When a (100) slab of monoclinic dibismuth triselenide (P2_1/m, no. 11) (film thickness 7.2 Å) is calculated with hybrid DFT (HSE06), the calculated smallest direct gap is 1.756 eV. Measurements on Bi2Se3 (layered, ambient-pressure phase, R-3m) find a band gap of 0.16 eV (optical).
When a (11-20) slab of hexagonal lanthanum lutetium oxide (P6_3/mmc, no. 194) (film thickness 7.6 Å) is calculated with DFT-PBEsol, the calculated smallest direct gap is 2.756 eV. In the lab, LaLuO3 (Pnma) shows an optical gap of 5.6 eV (at an unstated temperature, on a single crystal).
When the (111) surface of Ca2RuH6 (Fm-3m) (4.1 Å film) is calculated with hybrid DFT (HSE06), the calculated smallest direct gap is 3.803 eV.
When the (001) surface of Cs2CaF4 (I4/mmm) (22.1 Å film) is calculated with hybrid DFT (HSE06), the calculated smallest direct gap is 6.988 eV.